First-principles data

compound  symmetry  case  theory  result  measured
ordered Ba<sub>0.5</sub>Ca<sub>0.5</sub>SnTeO<sub>6</sub>  P2<sub>1</sub>  -  DFT-r2SCAN  magnetic moment 0.00 μ_B/atom  -
BaCu<sub>2</sub>O<sub>4</sub>  I4<sub>1</sub>/a  -  DFT-r2SCAN  K<sub>0</sub> 115 GPa  -
delafossite CuScO<sub>2</sub>  R-3m  temperature: 300  Boltzmann equation in r2SCAN  mean relative spectral width of the phonon modes at 300 K from Boltzmann transport theory at the r²SCAN level 1.51 %; off-diagonal fraction κ<sub>OD</sub>/κ<sub>L</sub> at 300 K (BTE, r2SCAN) 0.65 %  -
Zn2Sn2AsP3  C2  -  Boltzmann equation in r2SCAN  off-diagonal fraction κ<sub>OD</sub>/κ<sub>L</sub> at 300 K (BTE, r2SCAN) 0.27 %; lattice thermal conductivity anisotropy ratio κ<sub>max</sub>/κ<sub>min</sub> at 300 K (BTE, r2SCAN) 1.11; lowest principal lattice thermal conductivity at 300 K from the phonon Boltzmann equation with r2SCAN force constants 24.44 W/(m K); mean relative spectral width of the phonon modes at 300 K from Boltzmann transport theory at the r²SCAN level 0.62 %; r2SCAN BTE lattice thermal conductivity at 300 K, averaged over x, y and z 25.61 W/(m K)  ZnSnP1.5As0.5 (alloy, I-42d): thermal conductivity = 2.2 W/(m K) (300 K, flash thermal diffusivity)
CsHgScSe3  Cmcm  gap: HSE06, wavelength: 589, thickness: 500  an independent-particle absorption spectrum (r2SCAN, shifted to HSE06's gap)  calculated blueshift of the optical absorption onset from the electronic band gap 0.10 eV; real refractive index (589 nm) 2.83; Δn at 589 nm 0.501  -
Re<sub>2</sub>Os  P6<sub>3</sub>/mmc  -  r2SCAN+rVV10, with independent particles  film k at 365 nm 3.76; thin-film refractive index (n) at λ = 365 nm 3.32  -
MgNiO2  P42/mmc  (201) surface  r2SCAN+U  surface energy 1.50 J m⁻²  -
NiPd<sub>3</sub>O<sub>8</sub>  R-3m  temperature: 300, mass of: Ni, mass: 72.6  Boltzmann equation in r2SCAN, with Ni's mass set to 72.6  share of κ<sub>lat</sub> due to interband phonon tunnelling at 300 K (r2SCAN, Boltzmann equation, mass substitution on one element) 0.00 %; four-phonon scattering fraction for heat-carrying modes at 300 K from the Boltzmann transport equation with r2SCAN and an altered atomic mass for one element 2.0 %; phonon mean free path at 50% cumulative lattice thermal conductivity at 300 K (BTE, r2SCAN, one element's mass changed) 221.9 nm; κ<sub>ph</sub>,a (300 K, r2SCAN BTE, modified mass for one atomic species) 78.67 W/(m K); phonon thermal conductivity along the b axis at T = 300 K from r²SCAN Boltzmann transport calculations with the mass of one atomic species modified 78.67 W/(m K); κ<sub>L</sub> along c at 300 K (r2SCAN BTE, mass of one atomic species changed) 78.28 W/(m K)  -
Mg<sub>2</sub>Hg<sub>2</sub>Te<sub>3</sub>I<sub>2</sub>  P-4m2  -  DFT-HSE06  calculated smallest direct gap 0.92 eV  -
Li<sub>2</sub>MgSe<sub>2</sub>  P3m1  -  r2SCAN+rVV10  calculated smallest direct gap 3.03 eV  -
Cs2Te2S  Cc  no spin  r2SCAN+rVV10  density ρ 4.56 g/cm^3; crystal binding energy relative to isolated atoms 2.89 eV/atom  -
YAlF6  R-3  -  DFT-r2SCAN  calculated smallest direct gap 8.46 eV  -
CuSbTe2  C2/m  -  DFT-HSE06  calculated smallest direct gap 0.72 eV  -
SrCa<sub>6</sub>Pd<sub>3</sub>O<sub>12</sub>  P1  -  DFT-r2SCAN  heat of formation -2.28 eV/atom  -
Cs2CdGeTe4  Fddd  temperature: 300  r2SCAN+rVV10  r2SCAN-BTE phonon thermal conductivity at 300 K, maximised over all directions 0.53 W/(m K); directionally averaged lattice thermal conductivity κ<sub>l</sub> at 300 K for a monoisotopic composition (Peierls–Boltzmann equation, r2SCAN) 0.37 W/(m K); proportion of heat-carrying phonon scattering due to four-phonon interactions in an r2SCAN BTE calculation at 300 K 18.5 %; cutoff MFP giving half of the total lattice thermal conductivity at 300 K by the BTE with the r2SCAN meta-GGA 6.0 nm; κ<sub>lat</sub> along the a axis at 300 K from the phonon Boltzmann equation in r2SCAN 0.53 W/(m K); component of the lattice thermal conductivity tensor along b at 300 K (DFT-r2SCAN, BTE) 0.28 W/(m K)  -
ZnZrN<sub>2</sub>  Pmc2<sub>1</sub>  -  DFT-r2SCAN  heat of formation -1.07 eV/atom  -